According to r²SCAN, at 300 K with vibrations, cubic BN (F$\bar{4}$3m, cubic) has a volume of 6.0 Å³/atom. Experiment gives BN (F-43m) a volume of 5.91 Å³/atom (diffraction).
According to SCAN, monoclinic Na$_{2}$In$_{2}$SiS$_{6}$ (Cc, monoclinic) has a volume of 24.9 Å³/atom. When it is measured, the volume is 24.43 Å³/atom (293 K, diffraction).
According to HSE06+D3, tetragonal CuFeSe$_{2}$ (P$\bar{4}$2m, tetragonal) (remark: D3 may have made this false) has a volume of 20.8 Å³/atom. Experimentally, CuFeSe2 (P-42c) has a volume of 21.12 Å³/atom (diffraction).
According to GGA-PBE, rock-salt RbH (Fm$\bar{3}$m, cubic) has a volume of 27.7 Å³/atom. In experiments on RbH (Fm-3m), the volume is 27.35 Å³/atom (298 K, diffraction).
At the rVV10 level, D022 VAl$_{3}$ (I4/mmm, tetragonal) shows a volume of 14.7 Å³/atom.
At the r²SCAN, at 300 K with vibrations level, cubic Laves phase CaAl$_{2}$ shows a volume of 21.6 Å³/atom. Measurements on it find a volume of 21.49 Å³/atom (diffraction).
According to GGA-PBEsol, cubic GdAs (Fm$\bar{3}$m, cubic) has a volume of 24.4 Å³/atom. Experiment gives it a volume of 25.08 Å³/atom (diffraction).
At the rVV10 level, LuMnO3 (P63cm) shows a volume of 12.2 Å³/atom. In experiments on it, the volume is 11.96 Å³/atom (293 K, diffraction).
At the rev-vdW-DF2 level, defect chalcopyrite CdIn2Te4 (I-4) shows a volume of 35.6 Å³/atom. As measured, it has a volume of 34.10 Å³/atom (diffraction).
At the BEEF-vdW level, tetragonal LaCuOSe (P4/nmm, tetragonal) shows a volume of 18.8 Å³/atom. When LaCuOSe (P4/nmm) is measured, the volume is 18.19 Å³/atom (diffraction).
At the revPBE level, O3-lithium cobaltate shows a volume of 8.4 Å³/atom. Measurements on it find a volume of 8.06 Å³/atom (diffraction).
At the MS2 level, orthorhombic SbSeI (Pnma, orthorhombic) shows a volume of 32.8 Å³/atom. Measurements on it find a volume of 31.15 Å³/atom (diffraction).
According to r²SCAN+D4, YCl3 (C2/m) has a volume of 30.8 Å³/atom. Experiment gives YCl3 (C2/m) a volume of 31.05 Å³/atom (diffraction).
At the r2SCAN meta-GGA level, MnSO4 (Cmcm) shows a volume of 12.1 Å³/atom. Experimentally, it has a volume of 12.09 Å³/atom (diffraction).
At the revPBE+D3 level, monoclinic Zn$_{2}$MoO$_{4}$(TeO$_{3}$) (P2$_{1}$, monoclinic) (remark: D3 may have made this false) shows a volume of 14.2 Å³/atom. As measured, it has a volume of 14.14 Å³/atom (293 K, diffraction).
At the MS2 level, tetragonal ScAu$_{2}$ (I4/mmm, tetragonal) shows a volume of 17.9 Å³/atom.